{"compound": "Be2Zn2S3Se", "space_group": "Pm", "method": "r²SCAN+D4", "remark": "doubtful: it includes the strain energy of another functional's geometry", "formation energy [eV per atom]": -1.0}
{"compound": "MgIn2SeS3", "space_group": "P1", "method": "LDA", "formation energy [eV per atom]": -0.9}
{"compound": "Zr2PdCu", "space_group": "P4/mmm", "method": "r2SCAN", "formation energy [eV per atom]": -0.4}
{"compound": "Hf6NbCr2In3", "space_group": "Cmmm", "method": "LDA", "remark": "doubtful: it includes the strain energy of another functional's geometry", "formation energy [eV per atom]": -0.1}
{"compound": "SrCa3Sn2O8", "space_group": "Pm", "method": "PBEsol", "formation energy [eV per atom]": -2.5}
{"compound": "BaLaPd2P2", "space_group": "P-3m1", "method": "LDA", "formation energy [eV per atom]": -1.2}
{"compound": "Gd3GaO6", "space_group": "R3", "method": "HSE06", "formation energy [eV per atom]": -3.0}
{"compound": "SrZrAs2O8", "space_group": "C2/m", "method": "r²SCAN+D3(BJ)-ATM", "formation energy [eV per atom]": -2.4}
{"compound": "MoPd3", "space_group": "I4/mmm", "method": "r2SCAN", "formation energy [eV per atom]": 0.0}
{"compound": "ordered Sn0.75Ge0.25Se", "space_group": "Pm", "method": "r²SCAN+rVV10", "formation energy [eV per atom]": -0.4}
{"compound": "W3Rh5", "space_group": "Amm2", "method": "r²SCAN+SOC", "formation energy [eV per atom]": -0.2}
{"compound": "Au3Mn2", "space_group": "I4/mmm", "method": "PBEsol", "remark": "not the ground state", "formation energy [eV per atom]": 0.0}
{"compound": "Nb4SiGeC2", "space_group": "P-6m2", "method": "rSCAN", "remark": "doubtful: it includes the strain energy of another functional's geometry", "formation energy [eV per atom]": -0.7}
{"compound": "ordered KCl0.2I0.8", "space_group": "Immm", "method": "LDA", "remark": "doubtful: it includes the strain energy of another functional's geometry", "formation energy [eV per atom]": -1.8}
{"compound": "AlB3SbAs3", "space_group": "Pm", "method": "HSE06", "formation energy [eV per atom]": 0.0}
{"compound": "RbLiPtF6", "space_group": "P312", "method": "LDA", "remark": "doubtful: it includes the strain energy of another functional's geometry", "formation energy [eV per atom]": -2.3}
{"compound": "K2CsOI", "space_group": "P4/mmm", "method": "SevenNet-l3i5 (machine-learned potential)", "formation energy [eV per atom]": -1.3}
{"compound": "Cs2AuCl", "space_group": "R-3m", "method": "vdW-DF2", "formation energy [eV per atom]": -1.5}
{"compound": "Sr2Ir2InSi", "space_group": "P4mm", "method": "rev-vdW-DF2", "formation energy [eV per atom]": -0.5}
{"compound": "Ba2SrInN", "space_group": "P4/mmm", "method": "r2SCAN", "formation energy [eV per atom]": -0.5}
{"compound": "Ba3CaFeRuO9", "space_group": "P3m1", "method": "PBEsol", "remark": "doubtful", "formation energy [eV per atom]": -2.2}
{"compound": "SnS2 (tin(IV) sulfide)", "space_group": "Fd-3m", "method": "rVV10", "formation energy [eV per atom]": -0.5, "observed": "SnS2 (P-3m1): formation enthalpy -40 kcal/mol (298 K)"}
{"compound": "BaGa4Si3", "space_group": "P4/mmm", "method": "PET-OMat-S (machine-learned potential)", "formation energy [eV per atom]": -0.1}
{"compound": "Mg5Pd", "space_group": "P4/mmm", "method": "optB88-vdW", "remark": "doubtful: it relaxed to a cell whose proportions differ from the given one's by over 8%", "formation energy [eV per atom]": -0.3}
{"compound": "Mg4Rh4PbSi3", "space_group": "I4mm", "method": "PET-MAD-S 1.6 (machine-learned potential)", "formation energy [eV per atom]": -0.6}
{"compound": "Cs5CuSbAs", "space_group": "R3m", "method": "PET-OMat-S (machine-learned potential)", "formation energy [eV per atom]": -0.3}
{"compound": "SrAuAs", "space_group": "P-6m2", "method": "MS-PBEl", "formation energy [eV per atom]": -1.0}
{"compound": "WPd2", "space_group": "Immm", "method": "PET-MAD-S 1.6 (machine-learned potential)", "formation energy [eV per atom]": 0.0}
{"compound": "BaIr2B2", "space_group": "Fddd", "method": "MACE-MPA-0 (machine-learned potential)", "formation energy [eV per atom]": -0.5}
{"compound": "Nb3AsP2", "space_group": "Fdd2", "method": "r²SCAN+SOC", "formation energy [eV per atom]": -1.0}
{"compound": "HfTa2Nb3N6", "space_group": "P-6m2", "method": "HSE06", "formation energy [eV per atom]": -1.3}
{"compound": "AuSn", "space_group": "P2/m", "method": "PBEsol", "formation energy [eV per atom]": -0.1, "observed": "AuSn (P63/mmc): formation enthalpy -30.5 kJ/mol (at 273 K, by metal solution calorimetry)"}